According to r²SCAN+rVV10, O4PPbTl (001) (Pnma) (against: CdTe) has an ionization potential (semilocal DFT) of 5.83 eV and an electron affinity at the semilocal level of 1.92 eV.
According to r²SCAN, LiPd2Bi (Fm-3m) has an average volume per atom of 17.1 Å^3/atom.
At the DFT code (PBEsol) level, Ru: the Ru(0001) surface with 3 N and 2 H added, structure 40c61d shows an E_rel (start = 0) of -0.22 eV.
At the r²SCAN+rVV10 level, O5OsSr (P2_1/c) shows a density of 5.35 g/cm^3, an energy above the convex hull of competing phases of 64 meV per atom and an atomization energy per atom of 5.23 eV atom⁻¹.
According to r²SCAN+rVV10, ClCs3O (Pnma) has an average volume per atom of 33.2 Å^3/atom. In experiments on it, the volume is 34.30 Å³/atom (diffraction).
At the DFT code (PBEsol) level, Si: the Si(001) surface with 1 C, 1 O and 2 H added, structure 7da7ba shows an E_rel (start = 0) of -0.16 eV.
At the DFT code (LDA) level, In4PAs3 on −1%-strained Al3GaSb4 (cation first, with Ge–Ge pairs) (remark: positive if it keeps its carrier in the second material) shows an offset between the valence band maxima of 0.551 eV and a CBO of -1.17 eV.
At the r²SCAN level, GeO8P2Th (Pc) (spin polarisation off) shows a density of 5.41 g/cm^3 and an atomization energy per atom of 5.97 eV atom⁻¹.
According to PBEsol, ⅔ CH3 + ⅓ I on Si(111) at +1.5% strain has a surface grafting energy of -0.0346 eV per site.
At the r²SCAN level, the (010) surface of La2CuSi2 (Cmcm) shows a work function Φ of 2.25 eV.
At the r²SCAN level, BaNiSi2 (Cmcm) shows a formation energy from the elements of -0.37 eV atom⁻¹.
At the HSE06+D3 level, ClCuO (Pmmn) shows an average volume per atom of 14.9 Å^3/atom.
At the r²SCAN+U level, CaFeO3 (Imma) shows an average volume per atom of 10.7 Å^3/atom.
At the HSE06 level, InLiSe2 (R-3m) shows a theoretical band gap of 1.61 eV. Experiment gives InLiSe2 (Pna21) a band gap of 2.83 eV (300 K, UV-vis-NIR transmission).
At the r²SCAN level, wolframite-type MgO4W (P2/c) shows a formation energy from the elements of -2.65 eV atom⁻¹. In the lab, it shows a formation enthalpy of -345.2 kcal/mol (298 K).
According to r²SCAN, Nb2O11P2Sr (Cm) has a theoretical band gap of 2.75 eV.
At the r²SCAN level, Hf8N9 (R-3m) shows a formation energy from the elements of -1.74 eV atom⁻¹.
According to VASP (PBEsol), a solid solution of 47 mol% GaAs in InAs, Zn-doped at a level of 10^18.5 cm⁻³, grown under hydrogen (10^−1 bar, 850 °C, anion share 0.6) and thermally annealed at 400 °C has a log₁₀ of the hole density in cm⁻³ of 18.57, an acceptor ionisation energy of 0.0181 eV and a supersaturation (μ − μ_sat) of -0.960 eV.
At the PBE level, SnSr (010) (Cmcm) shows a specific surface energy of 0.35 J m-2.
According to our DFT code (PBEsol), TiN: the TiN(001) surface with 2 Al added and 1 N removed, structure 0d5d85 has an E_rel (start = 0) of 0.52 eV.
At the DFT code (r²SCAN) level, GaSb:Zn ([Zn] = 10^20.22 cm⁻³, growth temperature 700 °C, anion share 0.67) shows a log₁₀ of the hole density in cm⁻³ of 20.22, an acceptor ionisation energy of 0.0106 eV, a log10 of the compensating charge density in e/cm³ of 14.95 and a supersaturation (μ − μ_sat) of -0.462 eV.
According to r²SCAN, ScPt2Sn (Fm-3m) has a total magnetic moment per atom of 0.00 μB per atom.
At the PBEsol level, Sn in Cu at 390 °C and −0.3 GPa (remark: positive pressure is hydrostatic tension) shows an impurity–vacancy binding energy of 0.369 eV and a relaxation volume of the solute of 10.0 Å3.
According to r²SCAN, K2P2Th (P-3m1) has a formation energy from the elements of -0.91 eV atom⁻¹.
According to r²SCAN, As2NiPd2 (Ibam) (spin polarisation off) has a density of 9.12 g/cm^3, an atomization energy per atom of 4.10 eV atom⁻¹ and an electronic DOS g(EF) of 0.394 per eV per atom.
According to PBEsol with the dimer method, Cd knocked out of GaP at +1% strain has a return barrier of 0.208 eV.
At the r²SCAN level, CeGe2Mn2 (I4/mmm) shows an average volume per atom of 19.0 Å^3/atom.
According to r²SCAN+rVV10, Sr4NTe2F (P4mm) has a formation energy from the elements of -2.03 eV atom⁻¹.
According to r²SCAN, Ho2PtRu (I4/mmm) (remark: 4f moments left out) has a total magnetic moment per atom of 0.00 μB per atom.
At the PBE level, Ac3Ca (111) (Pm-3m) shows a specific surface energy of 0.61 J m-2.
At the r²SCAN level, F2N2Te2Th3 (P-3m1) shows a formation energy from the elements of -2.49 eV atom⁻¹.
At the PBE level, AlRbSi (P4/nmm) shows a total magnetic moment per atom of 0.00 μB per atom.